formula	symmetry	case	method	remark	result	measured
Cr2Tl	I4/mmm	+1% uniaxial strain along [001]	PBEsol	-	volume 14.7 Å³/atom	-
ZrTi3Mo4Si8	C2	-2.25% uniaxial strain along [100], other dimensions held	PBEsol	-	mean distance to the nearest neighbour 2.553 Å; shortest distance from Mo to its first shell of neighbours 2.525 Å; longest distance from Mo to its first shell of neighbours 2.957 Å	-
Mn3Pt9B5	Amm2	-	PBE	-	lattice constant a 3.105 Å; lattice constant b 15.68 Å; lattice constant c 9.015 Å	-
MgAu2C2	P-3m1	-	PET-OMat-S (machine-learned potential)	-	energy of formation 1.17 eV/atom	-
AsAlO3	R3m	pressure: 3 GPa	HSE06@PBE	-	theoretical smallest direct gap 5.708 eV	-
Ga5AlN4P2	Cm	-	LDA	doubtful: it includes the strain energy of another functional's geometry	energy of formation -0.52 eV/atom	-
Si2GeSn	R3m	under uniaxial strain of -1.5% in the [11-20] direction	PBE	-	lattice constant a 4.108 Å; lattice constant c 20.38 Å; density 4.180 g/cm³; mean distance to the nearest neighbour 2.466 Å; shortest distance from Ge to its first shell of neighbours 2.413 Å; longest distance from Ge to its first shell of neighbours 2.587 Å	-
β-Co	-	-	rSCAN	-	density of states within about 0.2 eV of the Fermi level 0.696 states/eV per atom; mean Fermi velocity 5.224 10⁵ m/s; spin polarisation near the Fermi level -63.25 %; largest spin moment on one atom 1.934 μB	Co (cubic close-packed (fcc), nanocrystalline, Fm-3m): ordered moment = 1.8 μB (film, 21.6 nm, for Co, 300 K, SQUID magnetometry)
K3Na3Cu6As4	Cm	-0.75% biaxial strain parallel to (001)	PET-OMat-S (machine-learned potential)	-	volume 22.7 Å³/atom	-
Fe3PtPdNi	Pmm2	-	PBEsol	-	volume 12.6 Å³/atom	-
alpha-NaAlO2	R-3m	-	HSEsol	-	theoretical smallest direct gap 6.683 eV	-
ScCa2TaO6	Pmm2	-	PBEsol	-	density 5.119 g/cm³; mean distance to the nearest neighbour 2.019 Å; lattice constant a 3.962 Å; lattice constant b 7.984 Å; lattice constant c 4.124 Å; mean distance from the Ca site to its 6 nearest neighbours 2.523 Å	-
VW2CN2	Cm	+3% (010) biaxial strain, out-of-plane dimension fixed	PBE	-	density of states within about 0.2 eV of the Fermi level 0.378 states/eV per atom; energy relative to the unstrained cell 48.77 meV/atom; mean in-plane stress, positive in tension 24.47 GPa	-
gamma-InSe	R3m	-	LDA	-	volume 28.2 Å³/atom	-
NaLiAg2In4S8	C2	+3% biaxial strain parallel to (001)	r2SCAN	-	hole mass (harmonic mean over directions) 0.584 m_e; energy relative to the unstrained cell 9.424 meV/atom; mean in-plane stress, positive in tension 2.051 GPa	-
BaSrTi2O6	Fm-3m	-	PBEsol	-	lattice constant a 7.885 Å; density 5.646 g/cm³; mean distance to the nearest neighbour 2.134 Å	-
Co2Ni2SiGe3	Pm	under uniaxial strain of -3% in the [010] direction	MACE-MPA-0 (machine-learned potential)	-	volume 13.0 Å³/atom	-
MoW3Se8	-	free-standing 2D crystal, using the MoW3S8 cell parameters	PBEsol	-	mean distance to the nearest neighbour 2.500 Å; height between the outermost atoms 3.441 Å; mean distance from the Se site to its 3 nearest neighbours 2.502 Å	-
C40 CrSi2	-	pressure: 4.5 GPa	B3LYP	-	theoretical smallest direct gap 1.857 eV	CrSi2 (P6222) at ambient pressure: smallest direct gap = 0.67 eV (optical absorption)
SnSi3O8	Immm	-	MACE-MPA-0 (machine-learned potential)	-	lowest optical phonon at the zone centre (negative if imaginary) 26.88 cm⁻¹	-
WN	P63mc	+2.4% biaxial strain parallel to (10-10)	PET-OMat-S (machine-learned potential)	-	energy relative to the unstrained cell 23.17 meV/atom; mean in-plane stress, positive in tension 12.94 GPa	-
InGaAl2AsP2Sb	Pm	shear strain of +1.5% between the [001] and [010] directions	HSE06@PBE	-	theoretical smallest direct gap 0.938 eV	-
Mo3Co	Pm-3n	-	vdW-DF-C09	doubtful: it includes the strain energy of another functional's geometry	energy of formation 0.07 eV/atom	-
tetragonal PbTiO3	-	-	HSE06	-	theoretical band gap 2.87 eV	-